## CuAl2O4 (P42/mcm)
r2SCAN+U results
bulk modulus B: 135 GPa

## SrLaPt (Pmmn)
r2SCAN+rVV10 results
bulk modulus B: 26 GPa

## Sc4MgFe2Ni (I4/mmm)
r2SCAN results
bulk modulus B: 77 GPa

## AgSbSe2 (R-3m)
r2SCAN+rVV10 results
bulk modulus B: 69 GPa

## Cu2V3O6 (P-1)
r2SCAN+U results
bulk modulus B: 126 GPa

## Rb7K2Pt2C4I5 (C2/m)
r2SCAN+rVV10 results
bulk modulus B: 21 GPa

## LaFeN2 (I-42d)
r2SCAN results
bulk modulus B: 117 GPa

## V2OSe2 (I4/mmm)
r2SCAN results
bulk modulus B: 37 GPa

## CaCeBiAuO6 (Pm)
r2SCAN results
bulk modulus B: 98 GPa

## SrC2-II
r2SCAN results
bulk modulus B: 48 GPa

## Cs2SrFeI5F (Cm)
r2SCAN+U results
bulk modulus B: 19 GPa

## YReFe2B2 (R-3m)
r2SCAN results
bulk modulus B: 164 GPa

## layered LiCrO2
r2SCAN+U results
bulk modulus B: 139 GPa
measured: bulk modulus 161 GPa

## KBaHgSb (P4/nmm)
r2SCAN results
bulk modulus B: 19 GPa

## LiAl(CN2)2 (Pbcn)
r2SCAN results
bulk modulus B: 105 GPa

## MgW2MoN6 (P1)
r2SCAN results
bulk modulus B: 197 GPa

## Mo3Al2C (P4132)
r2SCAN results
bulk modulus B: 232 GPa
measured: bulk modulus 221.5 GPa (293 K, synchrotron powder XRD in a diamond anvil cell)

## TiRh3Bi12 (R-3)
r2SCAN+rVV10 results
bulk modulus B: 74 GPa

## Na2TeO4 (Pbcn)
r2SCAN+rVV10 results
bulk modulus B: 76 GPa

## CsAg (Pm-3m)
r2SCAN results
bulk modulus B: 9 GPa

## Fe4Co8Al3P (R-3m)
r2SCAN results
bulk modulus B: 209 GPa

## Ba3Bi2O7 (I4/mmm)
r2SCAN results
bulk modulus B: 104 GPa

## CsLiFeCrV2O9 (P21/m)
r2SCAN results
bulk modulus B: 39 GPa

## LiNbFe2P2 (P21/m)
r2SCAN results
bulk modulus B: 115 GPa